DFT results

Compound	Symmetry	Case	measured	Functional	Remark	Result
FeLaO3	Pnma	+2.25% equibiaxial strain in (010)	unstrained FeLaO3 (Pnma): ordered moment 4.65 μB (for Fe, 43 K, neutron powder diffraction)	DFT (PBEsol)	-	DOS within ~0.4 eV of EF 0.546 states/eV per atom; spin polarization ratio near the Fermi energy -58.92 %; maximum local spin moment 2.675 μ_B; average in-plane stress (tensile positive) 5.993 GPa
V3TaO8	Cmmm	under biaxial strain of +1.6% in the (100) plane, other dimensions fixed	-	DFT (PBE)	doubtful: the average over energy may be far from the value at the Fermi level itself, and can even change the other way	DOS within ~0.4 eV of EF 0.446 states/eV per atom; spin polarization ratio near the Fermi energy 98.87 %
Ti5HfN6	C2/m	+0.8% equibiaxial strain in (010)	-	DFT-LDA	-	DOS within ~0.4 eV of EF 0.402 states/eV per atom; E_strain 2.271 meV atom⁻¹; average in-plane stress (tensile positive) 4.927 GPa
AlV4C3	P6_3/mmc	at the lattice parameters of V4InC3	-	DFT (PBEsol)	-	DOS within ~0.4 eV of EF 0.424 states/eV per atom
NbSeS	P-3m1	on the lattice of MoSeS	-	revTPSS	-	DOS within ~0.4 eV of EF 0.742 states/eV per atom
NbTaC2	P-6m2	-	-	DFT (PBEsol)	-	DOS within ~0.4 eV of EF 0.738 states/eV per atom
Hf2NbTi5Si8	Pmm2	+2.4% biaxial strain in the (010) plane	-	optB88-vdW	-	DOS within ~0.4 eV of EF 0.578 states/eV per atom
Nb6Zr2C3N5	P3m1	under biaxial strain of +3% in the (0001) plane, other dimensions fixed	-	DFT (PBE)	-	DOS within ~0.4 eV of EF 0.562 states/eV per atom; average in-plane stress (tensile positive) 14.33 GPa
Ga3Ti2Hf3	P6_3/mcm	-	-	DFT (PBE)	-	DOS within ~0.4 eV of EF 0.853 states/eV per atom; spin polarization ratio near the Fermi energy -4.19 %; maximum local spin moment 0.190 μ_B
Mo2Nb2Se7Te	P3m1	-	-	PBE+D3(BJ)	-	DOS within ~0.4 eV of EF 0.389 states/eV per atom; Hill shear modulus 30.00 GPa; E_VRH 75.65 GPa; single-crystal elastic constant C11 157.2 GPa; single-crystal elastic constant C12 43.27 GPa; single-crystal elastic constant C13 13.57 GPa
ReNbS2Te2	Pmn2_1	-	-	r²SCAN+rVV10	-	DOS within ~0.4 eV of EF 0.319 states/eV per atom
Ba2SrNb3O9	P4/mmm	-	-	r2SCAN meta-GGA	-	DOS within ~0.4 eV of EF 0.247 states/eV per atom